Benchmark for orthorhombic Cr2B

Density: calculated: PBE 6.76 g/cm³; r2SCAN 6.74 g/cm³; PBEsol 6.96 g/cm³ | measured: 6.53 g/cm³ (orthorhombic, calculated from lattice constants)
Band gap: calculated: r2SCAN+rVV10 0.00 eV; MVS 0.00 eV; SOGGA 0.00 eV; MN12-L 0.00 eV; TASK 0.00 eV; PBE 0.00 eV; PBEsol 0.00 eV; HSEsol 0.00 eV; HSE06 0.00 eV; WC 0.00 eV; PBEsol+DMFT 0.00 eV; LDA 0.00 eV; r2SCAN 0.00 eV; AM05 0.00 eV | measured: 0 eV (a metal, no gap)